Calculations on the (111) surface of Cs2SnI6 (Fm-3m) (13.9 Å film) with PBEsol yield an ionization potential (IP) of 5.7 eV. As measured, Cs2SnI6 (Fm-3m) has an ionisation energy of 5.94 eV (powder, 300 K, UPS).
Calculations on a two-dimensional crystal of SnGeCr4Si2Se12 with PBE (remark: doubtful) yield an E_vac − E_CBM of 4.8 eV.
Calculations on a neutral Ba-on-Zr antisite (Ba_Zr) in barium zirconate (Cmmm) (under +0.8% of biaxial strain in the (110) plane, 30-atom cell, from the pure elements) with MACE-MPA-0 (machine-learned potential) yield a formation enthalpy of 9.2 eV.
With rSCAN, we obtain for a substitutional Ni dopant (Ni_Fe) in bcc iron (Im-3m) (12.5% Ni) an average DOS within approximately ±0.4 eV of the Fermi level of 0.594 states/eV per atom, a spin polarization around the Fermi energy of -53.28 %, a total spin magnetic moment of the cell of 19.52 Bohr magnetons and a maximum local spin moment of 2.801 Bohr magnetons.
Calculations on SnHfS2Se2 (Cm) with PBE+D3(BJ) yield an average interlayer spacing of 5.975 Å.
With LDA, we obtain for the neutral Li vacancy (V_Li) (next to 4 N) in NiFeLi6N4 (I222) (24-atom cell) a mean radial displacement of the defect's first coordination shell (positive outward) of 0.076 Å and a displacement d_max of the most displaced host atom of 0.345 Å.
With PBEsol, we obtain for a Zn3S2Se(010) slab (Imm2) (11.6 Å film) an ionization potential (IP) of 5.8 eV.
With vdW-DF, we obtain for MoTa3O6 (R3) an average DOS within approximately ±0.4 eV of the Fermi level of 0.543 states/eV per atom.
With LAK, we obtain for CaSrTe2 (P4/mmm) (remark: doubtful: it includes the strain energy of another functional's geometry) a formation energy of -1.8 eV/atom.
With PBEsol, we obtain for a rock-salt tin selenide(001) slab (14.9 Å film) an ionization potential (IP) of 4.1 eV. Experiment gives SnSe (orthorhombic (GeS-type, Pnma)) an ionisation energy of 4.92 eV ((100) face, XPS secondary cut-off).
Calculations on tetragonal barium peroxide with HSE06@PBE yield a computed maximum gap around the Fermi energy of 3.946 eV and a computed gap between the highest occupied and lowest unoccupied levels of 3.946 eV.
Calculations on the neutral In vacancy (V_In) in InZr2C MAX phase (32-atom cell, from the pure elements) with PBEsol yield a formation enthalpy of 2.8 eV.
With RPBE, we obtain for the (11-20) surface of Cd2NF (R-3m) (3.5 Å film) (remark: doubtful: it includes the strain energy of another functional's geometry) a specific surface energy of 0.8 J/m².
With SevenNet-l3i5 (machine-learned potential), we obtain for a TiHf2CN2(010) slab (Imm2) (4.5 Å film) a specific surface energy of 1.4 J/m².
With PBE, we obtain for krutaite (copper diselenide) a cell volume per atom of 20 Å^3/atom. When CuSe2 (Pnnm) is measured, the volume is 20.40 Å³/atom (diffraction).
Calculations on LaY5Ta2O14 (C2/m) with PBEsol yield a formation energy of -3.5 eV/atom.